B3LYP gives Rb2PtSe2 [Immm] (+1.2% biaxial strain in the (100) plane) a cell volume per atom of 32 A^3/atom.
GGA-PBEsol gives YPt<sub>5</sub>As [#123] a cell volume per atom of 17 A^3/atom.
PET-MAD-S 1.6 (machine-learned potential) gives Cs<sub>2</sub>RbWF<sub>6</sub> [#225] a cell volume per atom of 21 A^3/atom.
PET-OMat-S (machine-learned potential) predicts that RbTlPdF<sub>3</sub>Br [#6] has a cell volume per atom of 24 A^3/atom.
BEEF-vdW predicts that TiVC [#31] has a cell volume per atom of 12 A^3/atom.
LDA predicts that GaAl<sub>2</sub>N<sub>3</sub> [#119] has a cell volume per atom of 11 A^3/atom.
GGA-PBEsol predicts that YZrAg<sub>4</sub> [#65] has a cell volume per atom of 19 A^3/atom.
GGA-PBEsol predicts that CdP2 [P63/mmc] has a cell volume per atom of 21 A^3/atom. In experiments on CdP2 (Pna21), the volume is 23.07 Å³/atom (diffraction).
r2SCAN+SOC gives Pb<sub>2</sub>Cd<sub>2</sub>S<sub>3</sub>Te [#6] (+4.5% strain applied along the [010] axis) a cell volume per atom of 31 A^3/atom.
Tersoff (force field) predicts that Ge<sub>5</sub>Si<sub>3</sub> [#6] (+2.4% (001) biaxial strain) has a cell volume per atom of 22 A^3/atom.
GGA-PBEsol gives Ba<sub>2</sub>SnO<sub>4</sub> [#55] a cell volume per atom of 17 A^3/atom. Experiment gives Ba2SnO4 (I4/mmm) a volume of 16.17 Å³/atom (diffraction).
HSE06+D3(BJ) gives N<sub>2</sub>SeS<sub>2</sub>O<sub>2</sub> [#15] (under 1 GPa pressure) a cell volume per atom of 17 A^3/atom.
AM05 predicts that NaCuCdS<sub>2</sub> [#156] has a cell volume per atom of 20 A^3/atom.
MACE-MPA-0 (machine-learned potential) predicts that Pb4SnTe5 [R-3m] (-1% biaxial strain in the (0001) plane) has a cell volume per atom of 35 A^3/atom.
GGA-PBEsol gives CaCuAl [#189] a cell volume per atom of 19 A^3/atom.
HSE gives NbIr3Si4 [R3] a cell volume per atom of 14 A^3/atom.
HISS predicts that In3B2AsSb4 [R3m] has a cell volume per atom of 26 A^3/atom.
r²SCAN gives Sr<sub>2</sub>NiCuSb<sub>2</sub> [#187] (+1.2% (0001) biaxial strain) a cell volume per atom of 26 A^3/atom.
GGA-PBEsol predicts that NbIrSi [#216] has a cell volume per atom of 17 A^3/atom. In the lab, NbIrSi (Pnma) shows a volume of 14.76 Å³/atom (diffraction).
GGA-PBEsol gives Pb<sub>5</sub>GeSn<sub>4</sub> [#119] (under 4 GPa pressure) a cell volume per atom of 34 A^3/atom.
PET-OMat-S (machine-learned potential) gives TlCoCl<sub>3</sub> [#194] (-0.8% (10-10) biaxial strain) a cell volume per atom of 25 A^3/atom.
HSE predicts that BaIBr [#62] has a cell volume per atom of 38 A^3/atom.
r²SCAN predicts that In<sub>4</sub>AlPAs<sub>4</sub> [#44] has a cell volume per atom of 27 A^3/atom.
HSE gives Sn<sub>5</sub>Ge<sub>2</sub>Si<sub>3</sub> [#160] (under 1 GPa pressure) a cell volume per atom of 27 A^3/atom.